Calculations on Ti3VMo4Pd4 (space group Pmm2) with GGA-PBEsol yield a volume of 14.9 Å³/atom. Calculations on YPt2NiGa4 (space group R-3m) with SevenNet-l3i5 (machine-learned potential) yield a volume of 16.3 Å³/atom. With r²SCAN, we obtain for Sn3CdS4 (space group Pm-3m) a volume of 23.3 Å³/atom. Calculations on MnFe3Co3 (space group Fmm2) (under uniaxial strain of +1.2% in the [010] direction) with r²SCAN yield a volume of 11.7 Å³/atom. As measured, unstrained CaIrO3 (Cmcm) has a volume of 11.30 Å³/atom (100 K, diffraction). Calculations on CaIrO3 (space group P6322) (+1.5% biaxial strain in the (0001) plane) with r²SCAN yield a volume of 13.8 Å³/atom. Calculations on Lu2Pt2O7 (space group Fd-3m) with r²SCAN yield a volume of 11.7 Å³/atom. Calculations on Cu2Ga2Sn (space group P-3m1) with HSE yield a volume of 17.8 Å³/atom. Calculations on Ta4ReSe10 (space group Cm) with r²SCAN+rVV10 yield a volume of 21.7 Å³/atom. Calculations on Pd8Al (space group I4/mmm) with mBEEF yield a volume of 14.5 Å³/atom. Calculations on ordered Sn0.5Ge0.5Se (space group Pmc21) with rev-vdW-DF2 yield a volume of 25.3 Å³/atom. Calculations on PbTi2ZrO6 (space group Fm-3m) (at 8 GPa) with MACE-MPA-0 (machine-learned potential) yield a volume of 11.7 Å³/atom. Calculations on HfVSn2S8 (space group P3m1) with rev-vdW-DF2 yield a volume of 21.4 Å³/atom. With LDA, we obtain for Y2PN2 (space group I4/mmm) a volume of 16.1 Å³/atom. Calculations on BaSc2Se4O12 (space group P-1) with r²SCAN yield a volume of 15.9 Å³/atom. With GGA-PBEsol, we obtain for Mo2GaC MAX phase (under uniaxial strain of -1.6% in the [0001] direction) a volume of 13.0 Å³/atom. Calculations on Fe3Pt2PdNi2 (space group Pmmm) with SevenNet-0 (machine-learned potential) (remark: doubtful: it relaxed to a cell whose proportions differ from the given one's by over 8%) yield a volume of 12.4 Å³/atom. Calculations on Zr3Ge4 (space group Cmcm) (under biaxial strain of +1% in the (100) plane) with GGA-PBEsol yield a volume of 18.5 Å³/atom. Calculations on Sr2Pt4SnGeSi2 (space group P-4m2) with r²SCAN yield a volume of 19.8 Å³/atom. With MACE-MPA-0 (machine-learned potential), we obtain for ordered Hg0.25Cd0.75S0.875Se0.125 (space group P3m1) a volume of 27.0 Å³/atom. Calculations on ErV2 (space group P6/mmm) with GGA-PBEsol yield a volume of 17.1 Å³/atom. Experiment gives SiC (24-layer polytype, R3m) a volume of 10.37 Å³/atom (diffraction). Calculations on 4H-silicon carbide (space group P63mc) with GGA-PBEsol yield a volume of 10.4 Å³/atom. Calculations on Ta4CoCu3Al4 (space group Amm2) (at 20 GPa) with r²SCAN yield a volume of 13.0 Å³/atom. In the lab, unstrained Sb2AsS2 (C2/m) shows a volume of 24.04 Å³/atom (diffraction). Calculations on Sb2AsS2 (space group C2/m) (+0.75% biaxial strain in the (001) plane) with r²SCAN+D3(BJ) yield a volume of 24.7 Å³/atom. Calculations on BaAl2TiO6 (space group R-3) (R-3 ordering, 33% unlike pairs) with GGA-PBEsol yield a volume of 13.7 Å³/atom. Calculations on Ni3AgSn2Sb (space group Cm) with WC yield a volume of 17.1 Å³/atom. Calculations on Sb5Se2 (space group I4/mmm) with rVV10 yield a volume of 30.5 Å³/atom. Calculations on ScNbN2 (space group P-3m1) with GGA-PBEsol yield a volume of 10.7 Å³/atom. Calculations on Ti4FeRh (space group P4/mmm) (under uniaxial strain of -1.5% in the [110] direction) with r²SCAN yield a volume of 14.6 Å³/atom. Calculations on CdCrRh4Ga2 (space group P4/mmm) with HSE yield a volume of 14.2 Å³/atom. Calculations on C8H6Se2 (space group P21/c) (at 6 GPa) with HSE06+D3(BJ) yield a volume of 9.4 Å³/atom. Calculations on CsLuCl2Br2 (space group R3m) (at 2 GPa) with SevenNet-l3i5 (machine-learned potential) yield a volume of 32.0 Å³/atom. Calculations on C2Cl4N3P (space group Cmcm) with PET-MAD-S 1.6+D3(BJ) (machine-learned potential) yield a volume of 19.3 Å³/atom.